Calculated properties

Q: What does BLYP give for cubic niobium iron antimonide (NbFeSb) (space group F$\bar{4}$3m)?
A: The ν (Hill average) is 0.299, the polycrystalline P-wave velocity is 5.395 km/s, the transverse acoustic velocity v$_T$ in polycrystalline form is 2.889 km/s and the Debye temperature from elastic wave velocities is 363.6 K.
In experiments on it, the Debye temperature is 375 K (polycrystal, calorimetric, C/T vs T² fit below 11 K).

Q: What does LAK give for zinc-blende InP (space group F-43m)?
A: The ν (Hill average) is 0.272, the Vickers hardness predicted by an empirical model is 5.490 GPa, the polycrystalline P-wave velocity is 5.062 km/s, the transverse acoustic velocity v$_T$ in polycrystalline form is 2.831 km/s and the Debye temperature from elastic wave velocities is 314.0 K.
In the lab, InP (F-43m) shows a Poisson's ratio of 0.369 (zincblende, single crystal, 300 K, stress and transverse strain within {111} plane, from measured elastic constants, ultrasonic wave velocities), a Knoop hardness of 535 kgf/mm² (cubic, 298 K), a longitudinal speed of sound of 5.13 km/s (zincblende, 300 K), a transverse speed of sound of 3.1 km/s (zincblende, 300 K) and a Debye temperature of 424 K (sphalerite, 200 K, calorimetric, from heat capacity at the stated temperature).

Task: estimate the LDA result for diamond (carbon).
Answer: ν (Hill average) 0.082, Vickers hardness predicted by an empirical model 80.63 GPa, polycrystalline P-wave velocity 18.18 km/s, transverse acoustic velocity v$_T$ in polycrystalline form 12.27 km/s and Debye temperature from elastic wave velocities 2242 K
When C (Fd-3m) is measured, the Poisson's ratio is 0.07 (diamond, 298 K), the Knoop hardness is 8820 kgf/mm² (diamond, 110 g load), the longitudinal speed of sound is 18200 m/s (diamond, natural diamond), the transverse speed of sound is 12300 m/s, or 12.3 km/s (diamond) and the Debye temperature is 2230 K (diamond).

Q: What does LDA give for MgCu2-type lanthanum dialuminide?
A: The ν (Hill average) is 0.223, the polycrystalline P-wave velocity is 5.267 km/s, the transverse acoustic velocity v$_T$ in polycrystalline form is 3.147 km/s and the Debye temperature from elastic wave velocities is 373.4 K.
In experiments on it, the Debye temperature is 352 K (calorimetric, low-temperature heat capacity).

Q: What does r2SCAN give for α-caesium lead triiodide?
A: The ν (Hill average) is 0.297, the polycrystalline P-wave velocity is 2.418 km/s, the transverse acoustic velocity v$_T$ in polycrystalline form is 1.298 km/s and the Debye temperature from elastic wave velocities is 116.3 K.

Task: estimate the PBEsol result for cubic perovskite potassium lead tribromide.
Answer: ν (Hill average) 0.340

Task: estimate the PBEsol result for cubic Ba$_3$GeSe$_4$ (space group Pm$\bar{3}$m).
Answer: ν (Hill average) 0.282, polycrystalline P-wave velocity 3.773 km/s, transverse acoustic velocity v$_T$ in polycrystalline form 2.079 km/s and Debye temperature from elastic wave velocities 216.0 K

Task: estimate the PBE result for cubic scandium(III) nitride (ScN) (space group Fm$\bar{3}$m) (keeping the TbN lattice).
Answer: ν (Hill average) 0.155

Task: estimate the AM05 result for NbMo (space group Pm-3m).
Answer: ν (Hill average) 0.330, polycrystalline P-wave velocity 6.053 km/s, transverse acoustic velocity v$_T$ in polycrystalline form 3.051 km/s and Debye temperature from elastic wave velocities 402.3 K
Experiment gives Nb0.5Mo0.5 (alloy, bcc, Im-3m) a Debye temperature of 380 K (calorimetric).

Task: estimate the PBEsol+D3(BJ) result for cubic BaAl$_2$ (space group Fd$\bar{3}$m) (keeping the CaAl$_2$ lattice).
Answer: ν (Hill average) 0.248, polycrystalline P-wave velocity 5.691 km/s, transverse acoustic velocity v$_T$ in polycrystalline form 3.296 km/s and Debye temperature from elastic wave velocities 401.1 K

Q: What does LDA give for cubic ordered Ba₀.₅Sr₀.₅HfO₃ (space group Fm3̄m, No. 225)?
A: The ν (Hill average) is 0.249, the polycrystalline P-wave velocity is 6.428 km/s, the transverse acoustic velocity v$_T$ in polycrystalline form is 3.716 km/s and the Debye temperature from elastic wave velocities is 512.8 K.

Q: What does PBE give for cubic caesium hexafluoronickelate(IV) (Cs$_2$NiF$_6$) (space group Fm$\bar{3}$m) (remark: doubtful)?
A: The ν (Hill average) is 0.319 and the transverse acoustic velocity v$_T$ in polycrystalline form is 1.308 km/s.

Q: What does vdW-DF-cx give for GeHfO3 (space group Pm-3m)?
A: The ν (Hill average) is 0.306, the polycrystalline P-wave velocity is 6.229 km/s, the transverse acoustic velocity v$_T$ in polycrystalline form is 3.292 km/s and the Debye temperature from elastic wave velocities is 461.0 K.

Q: What does PBE give for Na2CdGe (space group F-43m)?
A: The ν (Hill average) is 0.300, the polycrystalline P-wave velocity is 3.315 km/s, the transverse acoustic velocity v$_T$ in polycrystalline form is 1.772 km/s and the Debye temperature from elastic wave velocities is 209.6 K.

Q: What does PBE give for half-Heusler LuPtBi (space group F-43m)?
A: The ν (Hill average) is 0.309, the polycrystalline P-wave velocity is 3.358 km/s, the transverse acoustic velocity v$_T$ in polycrystalline form is 1.766 km/s and the Debye temperature from elastic wave velocities is 201.5 K.
Experiment gives it a Debye temperature of 190 K (cubic half-Heusler, calorimetric, specific heat).

Task: estimate the LAK result for rock-salt GaN (space group Fm-3m).
Answer: ν (Hill average) 0.242, polycrystalline P-wave velocity 6.834 km/s, transverse acoustic velocity v$_T$ in polycrystalline form 3.989 km/s and Debye temperature from elastic wave velocities 619.7 K
In experiments on GaN (P63mc), the Poisson's ratio is 0.183 (298 K), the longitudinal speed of sound is 7.8 km/s (from the single-crystal elastic constants) and the transverse speed of sound is 4.444 km/s (single crystal, average of measured single-crystal elastic constants). In experiments on GaN (wurtzite, P63mc), the Debye temperature is 600 K.

Q: What does r2SCAN give for fcc metallic silver?
A: The ν (Hill average) is 0.368, the polycrystalline P-wave velocity is 3.751 km/s, the transverse acoustic velocity v$_T$ in polycrystalline form is 1.716 km/s and the Debye temperature from elastic wave velocities is 222.7 K.
In experiments on it, the Poisson's ratio is 0.367 (293 K, isotropic aggregate), the longitudinal speed of sound is 3600 m/s (typical value), the transverse speed of sound is 1.61 km/s (isotropic) and the Debye temperature is 214 K (from elastic constants, from room-temperature elastic data).

Q: What does PBEsol give for cubic KHgCl$_3$ (space group Pm$\bar{3}$m)?
A: The ν (Hill average) is 0.373, the polycrystalline P-wave velocity is 3.433 km/s, the transverse acoustic velocity v$_T$ in polycrystalline form is 1.544 km/s and the Debye temperature from elastic wave velocities is 169.4 K.

Q: What does LDA give for cubic LiBiHf$_2$O$_6$ (space group Fm$\bar{3}$m)?
A: The ν (Hill average) is 0.303, the polycrystalline P-wave velocity is 6.017 km/s, the transverse acoustic velocity v$_T$ in polycrystalline form is 3.199 km/s and the Debye temperature from elastic wave velocities is 451.4 K.

Q: What does PBE give for cubic Mg$_3$GaC (space group Pm$\bar{3}$m)?
A: The ν (Hill average) is 0.218, the polycrystalline P-wave velocity is 6.423 km/s, the transverse acoustic velocity v$_T$ in polycrystalline form is 3.855 km/s and the Debye temperature from elastic wave velocities is 489.1 K.

Q: What does PBEsol give for kappa-Fe3AlC (space group Pm-3m) (remark: doubtful)?
A: The ν (Hill average) is 0.235 and the polycrystalline P-wave velocity is 6.877 km/s.

Task: estimate the PBE result for cubic Rb₂WCl₆ (space group Fm3̄m) (on the lattice of Rb2WBr6).
Answer: ν (Hill average) 0.246, polycrystalline P-wave velocity 1.444 km/s, transverse acoustic velocity v$_T$ in polycrystalline form 0.838 km/s and Debye temperature from elastic wave velocities 85.19 K

Q: What does PBEsol give for B1 rubidium fluoride?
A: The ν (Hill average) is 0.287, the polycrystalline P-wave velocity is 3.507 km/s, the transverse acoustic velocity v$_T$ in polycrystalline form is 1.918 km/s and the Debye temperature from elastic wave velocities is 227.1 K.
In the lab, RbF (Fm-3m) shows a Poisson's ratio of 0.299 (NaCl structure, polycrystal, 298 K, Voigt-Reuss-Hill average of single-crystal constants, from single-crystal elastic constants), a longitudinal speed of sound of 3.416 km/s (rock salt, 295 K, Hill average of single-crystal constants, ultrasonic pulse), a transverse speed of sound of 1.828 km/s (rock salt, 295 K, Hill average of single-crystal constants, ultrasonic pulse) and a Debye temperature of 215.1 K (rock salt, single crystal, 295 K, from elastic constants, Hill average of room-temperature elastic constants, ultrasonic pulse).

Q: What does PBE+D3(BJ) give for cubic GaB$_3$P$_4$ (space group P$\bar{4}$3m)?
A: The ν (Hill average) is 0.186, the Vickers hardness predicted by an empirical model is 16.68 GPa, the polycrystalline P-wave velocity is 9.108 km/s, the transverse acoustic velocity v$_T$ in polycrystalline form is 5.658 km/s and the Debye temperature from elastic wave velocities is 777.9 K.

Task: estimate the r²SCAN+rVV10 result for MgCr2O4 (space group Fd-3m) (at 5 GPa).
Answer: ν (Hill average) 0.339, polycrystalline P-wave velocity 8.521 km/s, transverse acoustic velocity v$_T$ in polycrystalline form 4.202 km/s and Debye temperature from elastic wave velocities 649.4 K

Task: estimate the PBE result for hexagonal BaIn$_2$SbP (space group P6$_3$mc) (remark: doubtful).
Answer: ν (Hill average) 0.244, transverse acoustic velocity v$_T$ in polycrystalline form 2.097 km/s and Debye temperature from elastic wave velocities 215.8 K

Task: estimate the PBEsol result for KMnH3 (space group Pm-3m).
Answer: ν (Hill average) 0.191, polycrystalline P-wave velocity 5.906 km/s, transverse acoustic velocity v$_T$ in polycrystalline form 3.649 km/s and Debye temperature from elastic wave velocities 538.9 K

Q: What does PBEsol+D3(BJ) give for simple cubic elemental tin?
A: The ν (Hill average) is 0.371.
In experiments on Sn (tetragonal, I41/amd), the Poisson's ratio is 0.33 (298 K).

Task: estimate the PBEsol result for cubic titanium orthosilicate (TiSiO$_4$) (space group F$\bar{4}$3m).
Answer: ν (Hill average) 0.398, polycrystalline P-wave velocity 8.931 km/s, transverse acoustic velocity v$_T$ in polycrystalline form 3.683 km/s and Debye temperature from elastic wave velocities 452.6 K

Q: What does LDA give for cubic YPb$_3$ (space group Pm$\bar{3}$m)?
A: The ν (Hill average) is 0.393.

Task: estimate the vdW-DF-cx result for cubic perovskite BaNbO3 (space group Pm-3m).
Answer: ν (Hill average) 0.281, polycrystalline P-wave velocity 6.804 km/s, transverse acoustic velocity v$_T$ in polycrystalline form 3.753 km/s and Debye temperature from elastic wave velocities 518.4 K

Q: What does PBEsol give for cubic K$_2$TaVO$_6$ (space group Fm$\bar{3}$m)?
A: The ν (Hill average) is 0.254, the polycrystalline P-wave velocity is 7.767 km/s, the transverse acoustic velocity v$_T$ in polycrystalline form is 4.458 km/s and the Debye temperature from elastic wave velocities is 649.6 K.